SevenNet-0 (machine-learned potential) gives SrPtCuAl5 [Imm2] a bulk modulus B of 82 GPa.
DFT-HSE06 predicts that the HoAu2 (001) surface [I4/mmm] (4.5 Å thick film) (remark: doubtful) has a mean density of states in a window of roughly ±0.2 eV centred on EF of 0.518 states/eV per atom.
DFT-r2SCAN predicts that the Sc2ZrO (10-10) surface [P6_3/mmc] (5.4 Å thick film) has a mean NN distance of 2.355 Å, a vertical distance between the film's topmost and bottommost nuclei of 5.997 Å and a shortest interatomic distance d_min of 2.146 Å.
DFT-HSE06 predicts that SrRhO6I [P312] has a computed minimum vertical band gap of 3.934 eV.
DFT-r2SCAN gives In2GaAl2Sb5 [I-4m2] a hole effective mass mh* harmonically averaged over directions of 0.108 mₑ.
PET-OMat-S (machine-learned potential) predicts that neutral V_Hf in HfTaC2 [R-3m] (28-atom supercell, referenced to the pure elements) has an E_form of 5.78 eV.
DFT-PBEsol predicts that Al_Ge in BaSrPtGe [R3m] (site fraction 1/7) has a substitutional energy of 0.45 eV.
DFT-r2SCAN gives N_O in UOTe [P4/nmm] (site fraction 1/8) (remark: doubtful: it includes the strain energy of another functional's geometry) a substitutional energy of 2.01 eV.
r2SCAN+D3(BJ)+SOC gives the HgIn4As4Se (11-20) surface [R3m] (4.3 Å thick film) (remark: doubtful: it includes the strain energy of another functional's geometry) a surface formation energy of 0.47 J m-2.
GLLB-SC gives the hexagonal GaP (11-20) surface (3.8 Å thick film) a computed minimum vertical band gap of 3.461 eV. Experimentally, GaP (P63mc) has a band gap of 2.19 eV (nanostructure, film, 10 K, photoluminescence excitation).
DFT-PBEsol gives the L12 YbTl3 (111) surface (8.2 Å thick film) a surface formation energy of 0.56 J m-2.
DFT-PBEsol predicts that Ni_Fe (next to 4 Fe and 4 Ge) in D03 Fe3Ge (site fraction 1/24) has a substitutional energy of -0.11 eV.
DFT-r2SCAN gives a (10-10) film of WRu5 (about 8 Å thick ({11-20} on the underlying hexagonal axes)) a computed band-gap energy of 0.00 eV.
WC gives neutral V_Au in MgAuF5 [P-1] (28 atoms/cell) a net spin magnetization integrated over the cell of 1 μ_B and a largest on-site spin moment of 0.535 μ_B.
mBEEF gives zinc incorporated on the boron sublattice in hexagonal B1 O3 Tl3 [P6$_3$/m, No. 176] (1/4 substitution) (remark: doubtful: the moment doesn't fit the electron count, so bands are partly filled on this k-mesh) a net spin magnetization integrated over the cell of 0.555 μ_B and a largest on-site spin moment of 0.038 μ_B.
DFT-r2SCAN gives ScPt2Ge [Cmcm] a density of 12.67 g/cm³, a mean NN distance of 2.596 Å, a lattice parameter a of 3.645 Å, a b of 10.28 Å, a lattice parameter c of 7.103 Å and a mean separation ⟨d⟩ between germanium and its 9 closest neighbors of 2.666 Å.
DFT-PBEsol predicts that neutral V_Pt in Sc4PtAu3 [Pmmm] (32-atom supercell, referenced to the pure elements) has an E_form of 2.59 eV.
vdW-DF-cx predicts that the Fe8Si (101) surface [I4/mmm] (9.3 Å thick film) has a vacuum work function of 3.95 eV.
TM gives a neutral B interstitial in Pd5HgAs [P4/mmm] (28-atom cell, from the pure elements) (remark: doubtful: it includes the strain energy of another functional's geometry) an E_form of 0.51 eV.
r2SCAN+rVV10 gives Ag_Mg in MgZr3Ti2 [P4/mmm] (site fraction 1/4) a substitutional energy of 0.01 eV.
DFT-HSE06 gives MgCd2Zn2S5 [Cm] a lattice parameter a of 13.28 Å, a b of 3.985 Å, a lattice parameter c of 9.795 Å, a density of 3.974 g/cm³, a mean NN distance of 2.399 Å and an angle between the a and c axes of the conventional cell of 119.5 deg.
PBEsol+DMFT predicts that the MgTi4O8 (001) surface [F-43m] (8.4 Å thick film) has a largest long-lived d-shell local moment in the paramagnetic state of 0.355 μ_B, a maximum equal-time d-shell moment of 1.335 μ_B and a mass enhancement m*/m of 1.527.
r2SCAN+SOC predicts that Hg_Al (site 2 of 3) in ordered Ga0.5Al0.5P [C2] (site fraction 1/9) (remark: doubtful: it includes the strain energy of another functional's geometry) has a substitutional energy of 2.57 eV.
DFT-PBEsol gives the (100) surface of Mg2MnSe3 [Imm2] (4.2 Å film) (remark: not the ground state) an E_vac − E_VBM of 5.39 eV.